{"compound": "γ-GaSe", "space_group": "R3m", "system": "+2% biaxial strain in the (0001) plane, other dimensions held", "method": "PBE+D3(BJ)", "calculated E_g^dir [eV]": 0.416, "experimental value": "unstrained GaSe (R3m): band gap 2.0 eV"}
{"compound": "NbTaO₅", "space_group": "P2₁/m", "method": "PBEsol", "calculated E_g^dir [eV]": 2.135}
{"compound": "wurtzite MgTe", "method": "PBE", "calculated E_g^dir [eV]": 2.365, "experimental value": "band gap 3.49 eV (β, wurtzite, direct)"}
{"compound": "SnSSe", "space_group": "R3m", "system": "+1.6% uniaxial strain along [1-100]", "method": "PBE0@PBE", "calculated E_g^dir [eV]": 1.935}
{"compound": "SnSi₄C₅", "space_group": "Cm", "method": "PBE0+D3(BJ)-ATM", "calculated E_g^dir [eV]": 2.907}
{"compound": "Tl₃PBr₆", "space_group": "Fm3̄m", "method": "PBE", "calculated E_g^dir [eV]": 0.673}
{"compound": "wurtzite GaN", "space_group": "P6₃mc", "system": "+1.5% biaxial strain in the (0001) plane", "method": "HSE06@PBE", "calculated E_g^dir [eV]": 2.720, "experimental value": "unstrained GaN (2H, P63mc): band gap 3.4 eV"}
{"compound": "Ti₂SrBaO₆", "space_group": "P4/mmm", "system": "+0.5% uniaxial strain along [001]", "method": "r2SCAN+D3(BJ)", "calculated E_g^dir [eV]": 2.441, "experimental value": "Ti2SrBaO6 (alloy, Pm-3m): smallest direct gap 3.96 eV (film, optical transmittance)"}
{"compound": "TiZrO₄", "space_group": "I4̄m2", "method": "HSEsol", "calculated E_g^dir [eV]": 3.865, "experimental value": "TiZrO4 (alloy, Pbcn): band gap 3.65 eV (diffuse reflectance at room temperature)"}
{"compound": "Mo₄SSe₇", "space_group": "P3m1", "system": "+1.6% biaxial strain in the (0001) plane, other dimensions held", "method": "PBE+D3(BJ)", "calculated E_g^dir [eV]": 0.849}
{"compound": "Al₃Ga₃As₂Sb₄", "space_group": "Cm", "method": "r2SCAN", "calculated E_g^dir [eV]": 0.752}
{"compound": "Si₃GeSn₂", "space_group": "I4̄m2", "system": "at 2 GPa", "method": "HSE06@PBE", "calculated E_g^dir [eV]": 0.815}